Computed values

- Al3Ir (P6_3/mmc), point defect Hg_Al (3-fold site), dopant: Hg, 1.85%: DFT (r2SCAN) a 4.286 Å, unit-cell edge length c 7.741 Å, average distance from the dopant site to its 3 nearest neighbors 2.681 Å, ΔV/V (per-atom volumes) 0.696 %
- K3InBr4 (I4/mmm), (100) surface, 13.1 Å film: DFT (r2SCAN) electron affinity χ 1.55 eV
- Pd2ScY (P4/mmm): DFT (r2SCAN) a 3.366 Å, unit-cell edge length c 6.933 Å, ρ 7.329 g cm⁻³, ⟨d_NN⟩ 2.899 Å, minimum atomic pair distance r_min 2.850 Å
- MnBaPF (P4/nmm), point defect P_i^{0}, 32 atoms per supercell, pure elements as reference: SOGGA11 (remark: doubtful: it includes the strain energy of another functional's geometry) formation energy E_f 2.78 eV
- Sr2AuCu3Sn4 (C222): DFT (r2SCAN) a 6.470 Å, lattice parameter b 6.472 Å, unit-cell edge length c 10.89 Å
- Ca6SeS5 (C2/m): DFT (r2SCAN) directional harmonic mean hole mass ⟨1/m_h*⟩⁻¹ 0.509 m₀, Voigt–Reuss–Hill shear modulus 41.75 GPa, isotropic Young's modulus in the Voigt–Reuss–Hill (VRH) scheme 101.5 GPa, polycrystalline Poisson's ratio ν (Hill average) 0.216, longitudinal sound velocity v_l (polycrystalline) 6.416 km/s, transverse sound velocity v_t of the polycrystalline aggregate 3.861 km/s
- D022 vanadium trialuminide (I4/mmm), point defect Au_Al (site 2 of 2), on 1 of 27 sublattice sites: DFT (r2SCAN) density of states N(E) averaged over approximately E_F ± 0.4 eV 0.351 states/eV per atom
- NbTaSc2O8 (Immm): hybrid DFT (HSE06) theoretical electronic band gap 3.79 eV
- CuAsO4 (I4_1md): PBEsol+DMFT theoretical electronic band gap 0.00 eV
- Sb4Te3 (R-3m), Ge substituting for Sb (6-fold site), 1 in 28: PBEsol+D3 theoretical occupied-unoccupied gap 0.000 eV
- (110)-oriented GaRh2Mn surface (Fm-3m), film thickness 4.2 Å: HISS theoretical electronic band gap 0.00 eV
- (10-11)-oriented Ir3Fe2 surface (R-3m), film thickness 4.6 Å: DFT (PBEsol) total magnetic moment per atom 0.98 μB/atom
- Pb3GeSn8S8Te2Se2 (Cm): PET-MAD-S 1.6 (machine-learned potential) enthalpy of formation -0.43 eV atom⁻¹
- AlCrGaInO6 (R3): DFT (LDA) second-order elastic constant C33 310.4 GPa, second-order elastic constant C44 107.7 GPa, highest Γ-point phonon frequency of the simulation cell 689.5 1/cm, highest spin moment of any atom 2.441 μB, spin-orbit-induced magnetic anisotropy energy (positive for an easy axis) 0.005 meV/atom, K_MCA (> 0 for an easy axis) 0.082 MJ/m³
- AuTeSe (P2/c), point defect V_Au^{0} (4-fold site), 24 atoms per supercell, pure elements as reference: hybrid DFT (HSE06) (remark: doubtful: it includes the strain energy of another functional's geometry) formation energy E_f 1.29 eV
- ZrCoSi (P21/m), (010) surface, 7.5 Å film: DFT (PBEsol) density of states N(E) averaged over approximately E_F ± 0.2 eV 0.838 states/eV per atom
- NbW6Mo (Cmmm), Cr substituting for W (site 2 of 3), 1 in 24: r²SCAN+rVV10 substitution energy E_sub 0.65 eV
- (010)-oriented Tl2NaKO2 surface (Cm), film thickness 3.5 Å: SOGGA (remark: doubtful: it includes the strain energy of another functional's geometry) surface formation energy 0.33 J m⁻²
- Pt2MnSe6, point defect Se_Pt^{0} in a sheet, supercell size: 27 atoms: DFT (PBEsol) electron affinity χ 4.91 eV
- (110)-oriented InAu5 surface (P2/m), film thickness 8.5 Å: r²SCAN+D3(BJ)+SOC (remark: doubtful: the cells may differ in a second way, such as a distortion that only some of them made, so their differences needn't come from the stated change) density of states N(E) averaged over approximately E_F ± 0.2 eV 0.321 states/eV per atom
- C40 TiSi2 (P6222), (0001) surface, 6.5 Å film: DFT (LDA) work function φ 3.98 eV [measured: TiSi2 (Fddd): work function = 3.95 eV]
- FePtCu2 (I-4m2), (100) surface, 3.7 Å film: DFT (r2SCAN) surface formation energy 1.94 J m⁻²
- Li6NCl3 (P-3m1), point defect Cl_N^{0}, 40 atoms per supercell, pure elements as reference: hybrid DFT (HSE06) (remark: doubtful: it includes the strain energy of another functional's geometry) formation energy E_f 2.38 eV
- (001)-oriented RuYO3 surface (Pnma), film thickness 7.7 Å: MACE-MPA-0 (machine-learned potential) surface formation energy 1.36 J m⁻²
- rhombohedral antimony, point defect Au_Sb, dopant: Au, 1.85%: TM density of states N(E) averaged over approximately E_F ± 0.4 eV 0.264 states/eV per atom
- (010)-oriented Sc7Ge2Te2 surface (Imm2), film thickness 6.9 Å: hybrid DFT (HSE06) theoretical electronic band gap 0.00 eV
- GaCuPt2 (P4/mmm), point defect Cu_Pt^{0}, 32 atoms per supercell, pure elements as reference: PET-OMat-S (machine-learned potential) formation energy E_f 0.63 eV
- (101)-oriented Zn5Ag4Pd surface (P4/mmm), film thickness 9.1 Å: hybrid DFT (HSE06) density of states N(E) averaged over approximately E_F ± 0.2 eV 0.242 states/eV per atom
- orthorhombic antiperovskite Ba3GeO: HISS theoretical electronic band gap 0.72 eV [measured: optical gap = 0.58 eV (at an unstated temperature, by diffuse reflectance, on a polycrystal)]
- Ga3In3P2As4 (P1), point defect In_As^{0} (site 1 of 4), 24 atoms per supercell, pure elements as reference: hybrid DFT (HSE06) (remark: doubtful: it includes the strain energy of another functional's geometry) formation energy E_f 2.46 eV
- CoMgF4 (Cmmm), point defect O_F (next to 1 Co and 2 Mg), 6.25% O-doped, +1% (001) epitaxial strain ({001} in tetragonal indexing): SCAN net spin magnetic moment per cell 13 μB, highest spin moment of any atom 3.030 μB
- In2Pt5Rh (Pbam), point defect V_Pt^{0} (site 3 of 3), supercell size: 32 atoms: rev-vdW-DF2 density of states N(E) averaged over approximately E_F ± 0.4 eV 0.806 states/eV per atom